DFT results

r2SCAN+rVV10 run on Ag₂HgGeTe₄ [I4̄, No. 82] finished: formation enthalpy = -0.09 eV per atom
r2SCAN+rVV10 run on Ba₂SiS₄ (barium thiosilicate) [Pnma, No. 62], (001) face finished: semi-local DFT electron affinity (EA) = 1.26 eV, semilocal ionization energy = 4.76 eV
r2SCAN+rVV10 run on Hf₅Sn₄ [P6₃/mcm, No. 193] finished: crystal elongation from the Wulff construction = 1, degree of flatness of the equilibrium particle shape = 1.06, Wulff area fraction of the main facet family = 50 %, Wulff-shape surface energy Σγ_hkl A_hkl/ΣA_hkl = 1.656 J m⁻², ΔEf (5 nm particle) = -0.207 eV per atom, Wulff crystal sphericity = 0.96
DFT (r2SCAN) run on B2 VFe finished: lowest antisite pair formation energy = -0.33 eV
DFT (PBEsol) run on Mn3InN [Pm-3m], (110) surface finished: work function φ = 4.41 eV
DFT (r2SCAN) run on TaW3B4 [Pmm2] finished: K0 = 344 GPa; vs experimental value: Ta0.25W0.75B (alloy, Cmcm): bulk modulus 340 GPa (radial X-ray diffraction in a diamond-anvil cell)
DFT (r2SCAN) run on K₄IrO₅ [I4, No. 79] finished: calculated direct band gap = 1.18 eV, calculated electronic band gap Eg with SOC included = 0.84 eV
hybrid DFT (HSE06) run on Ca₃Fe₃SbSi₂O₁₄ [P321, No. 150] finished: calculated direct band gap = 4.33 eV, ρ = 3.93 g/cm³, decomposition energy (negative if stable) = 21 meV per atom
DFT (r2SCAN) run on GdHg2Sn [P4/mmm] finished: K0 = 64 GPa
DD-r2SCANH with spin-orbit coupling run on Sr₂HfO₄ [P4₂/ncm, No. 138] finished: calculated band gap = 6.69 eV
DFT (r2SCAN) run on Sc5SeS4 [R-3m] finished: crystal elongation from the Wulff construction = 1, degree of flatness of the equilibrium particle shape = 1, Wulff area fraction of the main facet family = 100 %, Wulff-shape surface energy Σγ_hkl A_hkl/ΣA_hkl = 0.60 J m⁻², ΔEf (5 nm particle) = -1.947 eV per atom, Wulff crystal sphericity = 0.81
DFT (r2SCAN) run on TiTa₂O₆ (011) surface [P1̄, No. 2] finished: surface energy = 1.43 J m⁻²
DFT (r2SCAN) run on In2Te2S [Imm2], (130) surface finished: surface energy = 0.30 J m⁻²
r2SCAN+rVV10 run on FeTa2S6 [P-31m] finished: formation enthalpy = -0.94 eV per atom
DFT (r2SCAN) run on CaZn₂AlSi [I4mm, No. 107] finished: formation enthalpy = -0.33 eV per atom
r2SCAN+rVV10 run on Sr₂DyRuO₆ [C2/m, No. 12] finished: mean atomic volume = 13.6 Å3/atom
r2SCAN+U run on Ni₁₆Sn₁₅MoO₄₈ [P1, No. 1] (remark: the magnetic order is undecided) finished: net magnetic moment μ = 0.23 μB per atom
RPBE run on Dy2ThGa4 [Immm], (001) surface finished: H adsorption energy (RPBE) = -0.21 eV, OH adsorption energy (RPBE) = -1.52 eV, RPBE ΔΔE_ads (H − OH) = 1.31 eV
r2SCAN+rVV10 run on BaUSi₂O₈ [Cmcm, No. 63] finished: mean atomic volume = 14.7 Å3/atom
DFT (r2SCAN) run on Ho₂FeAl₈ [P4/mmm, No. 123], H interstitial (remark: 4f moments left out) finished: difference in total cell magnetic moment (with minus without one interstitial H atom) = 0.21 Bohr magnetons
DFT (r2SCAN) run on Cu₂TiTe₃ [C2/m, No. 12] finished: ρ = 6.51 g/cm³, decomposition energy (negative if stable) = -19 meV per atom, cohesive energy of the solid = 3.70 eV per atom, DOS(EF) = 0.03 per eV per atom
DFT (r2SCAN) run on Sr5Ta4O15 [P-3c1], (0001) surface finished: ionization energy = 5.40 eV
DFT (r2SCAN) run on Sc4RhIn3 [P4/mmm], neutral Sc vacancy finished: change in total cell magnetization due to one vacancy = 1.52 Bohr magnetons
r2SCAN+rVV10 run on La2Ni2Ag [Cmmm] finished: mean atomic volume = 21.5 Å3/atom
hybrid DFT (HSE06) run on CdZnGe₂P₄ [I4̄, No. 82] finished: mean atomic volume = 21.3 Å3/atom
r2SCAN+rVV10 run on Bi₃InSn₂Se₈ (001) surface [C2/m, No. 12] (remark: may be polar) finished: surface energy = 0.39 J m⁻²
r2SCAN+rVV10 run on Cd₂P₂O₇ (cadmium pyrophosphate) [P1̄, No. 2] finished: net magnetic moment μ = 0.00 μB per atom
DFT (r2SCAN) run on Pr₆ZnN₄ [Cmcm, No. 63] (remark: 4f moments left out; the magnetic order is undecided) finished: net magnetic moment μ = 0.04 μB per atom
hybrid DFT (HSE06) run on GaAsO₄ (gallium orthoarsenate) [C222₁, No. 20] finished: formation enthalpy = -1.58 eV per atom; vs experimental value: GaAsO4 (P3121): formation enthalpy -240.6 kcal/mol (298 K)
DFT (r2SCAN) run on Na₃Sn (101) surface [I4/mmm, No. 139] finished: work function φ = 2.40 eV
r2SCAN+rVV10 run on Ca₄In₂O (112) surface [I4₁/amd, No. 141] finished: work function φ = 2.89 eV
DFT (r2SCAN) run on Ni₁₃Ir₃ [Amm2, No. 38] finished: modulus of rigidity (G) = 109 GPa, Young modulus = 282 GPa